molybdenum(IV) telluride (MoTe2) (P-6m2)
functional: LDA
V/N: 27 Å³ per atom
expt.: MoTe2 (P63/mmc): volume 24.96 Å³/atom (diffraction)

Al2CuIr (Cmme)
functional: PBEsol
V/N: 13 Å³ per atom

InO4W (P2_1/c), -2.4% [100] uniaxial strain
functional: HSE06
V/N: 12 Å³ per atom

Pd2CuSn (P4/mmm)
functional: r²SCAN
V/N: 15 Å³ per atom

In6Ti (Fm-3m)
functional: LDA
V/N: 23 Å³ per atom

PtTa7 (I4/mmm), -1.5% [100] uniaxial strain
functional: PBEsol
V/N: 17 Å³ per atom

ordered GaP0.6Sb0.4 (R3m), +1.6% [11-20] uniaxial strain
functional: PBEsol
V/N: 24 Å³ per atom

N2S6V (R3), +0.75% isotropic strain within the (0001) plane
functional: r2SCAN+D3(BJ)
V/N: 17 Å³ per atom